First-principles data

| formula | symmetry | case | method | remark | result | measured |
|---|---|---|---|---|---|---|
| NiSc | Pm-3m | +1.5% isotropic strain within the (001) plane | r2SCAN | doubtful: the k-mesh, or the interpolation on it, may be too coarse | density of states N(E) averaged over approximately EF ± 0.2 eV 0.634 states/eV per atom | - |
| CoAg2Cu | P-6m2 | - | PBE | - | density of states N(E) averaged over approximately EF ± 0.2 eV 0.706 states/eV per atom; mean Fermi velocity ⟨vF⟩ 4.476 10⁵ m/s; spin polarization near the Fermi level -54.86 %; largest single-site spin moment (m_max) 1.803 Bohr magnetons | - |
| 1T-niobium(IV) selenide | - | - | rev-vdW-DF2 | - | density of states N(E) averaged over approximately EF ± 0.2 eV 0.595 states/eV per atom; mean Fermi velocity ⟨vF⟩ 4.698 10⁵ m/s | - |
| CaCu5-type LaCo5 | P6/mmm | - | LDA | - | density of states N(E) averaged over approximately EF ± 0.2 eV 1.703 states/eV per atom; spin polarization near the Fermi level -70.42 %; largest single-site spin moment (m_max) 1.380 Bohr magnetons | ordered moment = 1.76 μB (for Co, 293 K, time-of-flight neutron powder diffraction) |
| TiWAl4 | Amm2 | +1% [001] uniaxial strain | PBEsol | - | density of states N(E) averaged over approximately EF ± 0.2 eV 0.613 states/eV per atom; energy relative to the unstrained structure 0.708 meV atom⁻¹; tension-positive uniaxial stress 1.336 GPa | - |
| LiInSe2 | P4/mmm | - | PBEsol | - | density of states N(E) averaged over approximately EF ± 0.2 eV 0.519 states/eV per atom; mean Fermi velocity ⟨vF⟩ 2.868 10⁵ m/s | - |
| A15 V3Ga | Pm-3n | no spin | WC | - | density of states N(E) averaged over approximately EF ± 0.2 eV 1.901 states/eV per atom | - |
| SiSn | P3m1 | (0001) biaxial strain, ε∥ = +3%, ε⊥ = 0 | PBEsol | - | density of states N(E) averaged over approximately EF ± 0.2 eV 0.139 states/eV per atom | - |